Calculated properties

| Compound | Space group | Functional | Remark | Result | measured |
|---|---|---|---|---|---|
| Au2AgIn | I4/mmm, tetragonal | rMS-RPBEl | - | near-Fermi-level density of states (DOS, window half-width ≈ 0.2 eV) 0.301 states/eV per atom; Fermi velocity averaged over the Fermi surface 12.44 10⁵ m/s | - |
| Cs2PbBr3I | I4mm, tetragonal | r²SCAN | - | hole eff. mass (directional harmonic avg.) 0.354 m₀ | - |
| magnesium boron nitride | P4/mmm, tetragonal | PBEsol | - | mean atomic volume 11 A^3/atom | Mg3BN3 (P63/mmc): volume = 12.46 Å³/atom (diffraction) |
| Zr6IrPd | I4/mmm, tetragonal | HSE12s | - | near-Fermi-level density of states (DOS, window half-width ≈ 0.2 eV) 0.780 states/eV per atom | - |
| ReNiPdSe6 | P312 | r²SCAN+rVV10 | - | E_f -0.2 eV atom⁻¹ | - |
| silver(I) oxide | Imma, orthorhombic | PBEsol | - | mean atomic volume 16 A^3/atom | Ag2O (Pn-3m): volume = 17.50 Å³/atom (diffraction) |
| PdAlO2 | R-3m | SevenNet-0 (machine-learned potential) | - | C44 44.07 GPa; Poisson's ratio (Hill) 0.328; longitudinal sound velocity vl (polycrystalline) 6.931 km/s; polycrystalline shear wave velocity 3.508 km/s; elastic-constant Debye temperature TD 529.8 K | - |
| MnFe2Pt3 | P2/m, monoclinic | PBEsol | not the ground state | volumetric mass density 15.23 g/cm^3; nearest-neighbor distance averaged over all atoms 2.614 Å; a-axis length 4.577 Å; b 2.730 Å; c 6.565 Å; conventional unit cell angle β 92.19 ° | - |